{"formula": "NbCl2Br2", "sg": "Cm", "xc": "PBE0@PBE", "theoretical smallest direct gap [eV]": 2.523}
{"formula": "Sn4S7Se", "sg": "R3m", "case": "+1.5% uniaxial strain along [1-100]", "xc": "PBE", "energy relative to the unstrained cell [meV/atom]": 0.987, "uniaxial stress, positive in tension [GPa]": 0.888}
{"formula": "Na6SiWO8", "sg": "P2", "case": "(100)-plane biaxial strain: -1%", "xc": "PET-OMAD-S (machine-learned potential)", "energy relative to the unstrained cell [meV/atom]": 1.007, "mean in-plane stress, positive in tension [GPa]": -1.395}
{"formula": "Ba2YPaO6", "sg": "Fm-3m", "case": "at 5 GPa", "xc": "r2SCAN", "volume [Å³/atom]": 16.4}
{"formula": "CoSnH3", "sg": "Cmcm", "xc": "r²SCAN+rVV10", "density of states within about 0.2 eV of the Fermi level [states/eV per atom]": 0.424}
{"formula": "SrMnTiSe4", "sg": "Imma", "case": "-1.5% biaxial strain in the (001) plane", "xc": "PBEsol", "lattice constant a [Å]": 7.581, "lattice constant b [Å]": 7.791, "lattice constant c [Å]": 11.68, "density [g/cm³]": 4.876, "mean distance to the nearest neighbour [Å]": 2.548, "shortest distance from Ti to its first shell of neighbours [Å]": 2.522}
{"formula": "HfZrTaN3", "sg": "P3m1", "case": "at 5 GPa", "xc": "r2SCAN", "volume [Å³/atom]": 11.2}
{"formula": "dyscrasite (Ag3Sb)", "sg": "Pmm2", "xc": "PBEsol", "density of states within about 0.2 eV of the Fermi level [states/eV per atom]": 0.275}
{"formula": "Pb2SSe", "sg": "R-3m", "case": "at 2 GPa", "xc": "HSE06", "theoretical band gap [eV]": 0.58, "experiment": "PbS0.5Se0.5 (alloy, Fm-3m) at ambient pressure: band gap = 0.33 eV (300 K)"}
{"formula": "beta-Si3N4", "case": "(10-10)-plane biaxial strain: -2%", "xc": "PBEsol", "lattice constant c [Å]": 2.853, "density [g/cm³]": 3.259, "mean distance to the nearest neighbour [Å]": 1.721, "shortest distance from N to its first shell of neighbours [Å]": 1.718, "longest distance from N to its first shell of neighbours [Å]": 1.739, "strain normal to the (10-10) plane [%]": 1.482, "experiment": "unstrained Si3N4 (P63/m): a = 7.602, c = 2.906 Å (150 K, diffraction), density = 3.2 g/cm³ (ceramic, hot-pressed, >95% Si3N4)"}
{"formula": "In3GaN4", "sg": "C2/m", "case": "(001)-plane biaxial strain: +0.8%", "xc": "PBEsol", "lattice constant a [Å]": 10.26, "lattice constant b [Å]": 4.619, "lattice constant c [Å]": 9.036, "density [g/cm³]": 8.166, "mean distance to the nearest neighbour [Å]": 2.191, "shortest distance from Ga to its first shell of neighbours [Å]": 2.101}
{"formula": "Si5Ge3", "sg": "P-43m", "case": "at 2 GPa", "xc": "LDA", "volume [Å³/atom]": 19.9}
{"formula": "chalcopyrite CuGaSe2", "case": "(001)-plane biaxial strain: +2.4%", "xc": "r2SCAN", "theoretical band gap [eV]": 0.46, "experiment": "unstrained CuGaSe2 (chalcopyrite, I-42d): band gap = 1.67 eV (direct)"}
{"formula": "InSb3S6", "sg": "R3m", "case": "+4.5% [11-20]/[1-100] shear strain", "xc": "PET-OMAD-S+D3(BJ) (machine-learned potential)", "energy relative to the unstrained cell [meV/atom]": 3.402, "shear stress [GPa]": 1.092}
{"formula": "wurtzite AlP", "sg": "P63mc", "xc": "PBEsol", "hole mass (harmonic mean over directions) [m_e]": 0.434}
{"formula": "ScLuY2O6", "sg": "I-42m", "xc": "PBE", "mean electron mass [m_e]": 0.42}
{"formula": "InGa2Bi3", "sg": "P3m1", "case": "(10-10)-plane biaxial strain: +2.25%", "xc": "LDA", "density of states within about 0.2 eV of the Fermi level [states/eV per atom]": 0.157}
{"formula": "Ag", "sg": "Fm-3m", "xc": "r2SCAN", "bulk modulus [GPa]": 104, "experiment": "bulk modulus = 100 GPa (fcc)"}
{"formula": "PbSc2B2O7", "sg": "R32", "xc": "r2SCAN", "volume [Å³/atom]": 16.8}
{"formula": "Mn6IrNi", "sg": "P4/mmm", "xc": "MACE-MPA-0 (machine-learned potential)", "remark": "without LO-TO splitting", "top optical phonon [cm-1]": 235}
{"formula": "ZrTiS2Se2", "sg": "P3m1", "case": "-1.5% biaxial strain in the (0001) plane", "xc": "PBE+D3(BJ)", "energy relative to the unstrained cell [meV/atom]": 4.674, "mean in-plane stress, positive in tension [GPa]": -2.009}
{"formula": "CdNiTiTe4", "case": "sheet, +1% biaxial strain in its plane", "xc": "PBE", "mean distance to the nearest neighbour [Å]": 2.758, "height between the outermost atoms [Å]": 10.62, "shortest distance from Ti to its first shell of neighbours [Å]": 2.763, "longest distance from Ti to its first shell of neighbours [Å]": 2.895}
{"formula": "CuAu-ordered Ga2PAs", "xc": "HSE06", "theoretical smallest direct gap [eV]": 1.500, "experiment": "GaP0.5As0.5 (alloy, F-43m): smallest direct gap = 2.04 eV (polycrystal, 1e+17 carriers per cm³, 300 K, electroreflectance)"}
{"formula": "Pd5Cu2", "sg": "C2/m", "xc": "PBE", "shortest distance from Pd to its first shell of neighbours [Å]": 2.648, "longest distance from Pd to its first shell of neighbours [Å]": 2.868}
{"formula": "HgZn3Te4", "sg": "Cm", "xc": "Stillinger-Weber (force field)", "remark": "without LO-TO splitting", "top optical phonon [cm-1]": 272}
{"formula": "TiO2", "sg": "P3_221", "xc": "GFN1-xTB (tight binding)", "remark": "without LO-TO splitting", "top optical phonon [cm-1]": 840, "experiment": "TiO2 (rutile, P42/mnm): highest zone-centre phonon = 826 cm⁻¹ (Raman-active B2g mode)"}
{"formula": "Ni3SeO6", "sg": "P2_1/c", "xc": "PBE+U", "volume [Å³/atom]": 9.9}
{"formula": "FeIr2Ni", "sg": "P4/mmm", "xc": "RPBE", "remark": "not the ground state; doubtful", "net moment [μB/atom]": 0.52}
{"formula": "LaYO3", "sg": "P-3m1", "case": "(0001)-plane biaxial strain: +2.4%", "xc": "LDA", "static permittivity": 25.9, "experiment": "LaYO3 (Pnma): static permittivity = 29 (film, La2O3 and Y2O3 combined 1:1)"}
{"formula": "Al6N5P", "sg": "P3m1", "xc": "PET-OMat-S (machine-learned potential)", "energy of formation [eV/atom]": -1.17}
{"formula": "LuPb2VO6", "sg": "P4/mmm", "xc": "r2SCAN", "volume [Å³/atom]": 13.5}
{"formula": "Ti2TaW3", "sg": "P3m1", "case": "(0001)-plane biaxial strain: -0.8%", "xc": "rVV10", "volume [Å³/atom]": 16.6}